DFT results

Crystal; Symmetry; System; Theory; Calculated direct gap Eg,dir [eV]; experiment
CdCl2; R-3m; -1.2% biaxial strain in the (0001) plane; HSE06@PBE; 4.993; unstrained CdCl2 (R-3m): band gap 6.4 eV (single crystal, near-normal-incidence reflectance)
zinc-blende ZnSe; F-43m; -; TASK; 2.936; band gap 2.7 eV (p-type)
GaAl2N3; P3m1; -3% biaxial strain in the (0001) plane; GW (G₀W₀@PBE); 4.541; GaAl2N3 (alloy, P63mc): band gap 4.87 eV (film, optical transmittance and reflectance)
MgGeN2 (magnesium germanium nitride); P3m1, #156; -; GW (G₀W₀@PBE); 1.218; MgGeN2 (Pna21): band gap 4.28 eV (film, optical transmittance)
MgO; Fm-3m; -; TPSS; 5.040; band gap 8.0 eV (probably optical gap)
cuprite (cuprous oxide); -; -0.5% equibiaxial strain in (001); SCAN; 0.798; unstrained Cu2O (Pn-3m): band gap 2.17 eV (0 K)
rutile tin dioxide; -; -; PBEsol; 0.917; band gap 3.6 eV (tetragonal)
B2PSb; R3m, #160; +2% equibiaxial strain in (0001); GW (G₀W₀@PBE); 1.877; -
Zn2HgS3; P3m1, #156; -; HSE06; 1.802; -
rock-salt SrO; Fm-3m; +1% biaxial strain in the (111) plane, other dimensions held; GW (G₀W₀@PBE); 5.020; unstrained SrO (NaCl structure, Fm-3m): smallest direct gap 5.79 eV (2 K, at X)
BP; P-6m2; -; HSE06; 1.250; BP (F-43m): smallest direct gap 4.25 eV (film, photo- and electroreflectance)
Ca2PCl; R-3m, #166; -; HSE06@PBE; 2.605; -
NaCl-type cadmium sulfide; -; -; PBE+D3(BJ); 1.638; CdS (P63mc): band gap 2.4 eV (bulk)
K2Te; Fm-3m; at 1.5 GPa; GW (G₀W₀@PBE); 4.035; -
CdBeSSe; R3m; -; MS2; 2.312; -
sinoite (disilicon dinitride oxide); -; under 12 GPa; PBEsol; 5.853; -